DFT results

We ran rVV10 on beta-gallium monosulfide and found that its cell volume per atom is 22.3 Å^3/atom. Experimentally, it has a volume of 21.57 Å³/atom (diffraction). We ran PBEsol on orthorhombic BiAgSCl2 (Cmcm, orthorhombic) and found that its cell volume per atom is 23.2 Å^3/atom. In the lab, it shows a volume of 24.02 Å³/atom (diffraction). When monoclinic TiLa2MgO6 (C2/m, monoclinic) is calculated with HSE06, the calculated electronic band gap is 5.03 eV. We ran PBEsol on orthorhombic InScN2 (Pmmn, orthorhombic) (-3% strain applied along the [001] axis) and found that its strain energy is 10.74 meV per atom and its longitudinal stress in uniaxial tension (+) or compression (−) is -9.686 GPa. When tetragonal Pt2FeMg (P4/mmm, tetragonal) ((001) plane strained biaxially by +0.5%) is calculated with r²SCAN+SOC, the magnetization M is 0.94 μB per atom. We ran LDA on orthorhombic PtK2Se2 (Immm, orthorhombic) and found that its cell volume per atom is 25.0 Å^3/atom. We ran r²SCAN on rhombohedral Zn2RbBO3Cl2 (R32, rhombohedral) (pressure: 3 GPa) and found that its lowest ω_opt(Γ) (< 0 if imaginary) is 23.82 cm^-1, its ⟨ε∞⟩ is 2.513, its zero-frequency electronic refractive index (directional average) is 1.585 and its optical birefringence (extraordinary minus ordinary) is -0.019. We ran WC on tetragonal Al4N2PAs (I-42m, tetragonal) and found that its density of electronic states g(E) within roughly 0.4 eV on either side of the Fermi level is 0.179 states/eV per atom.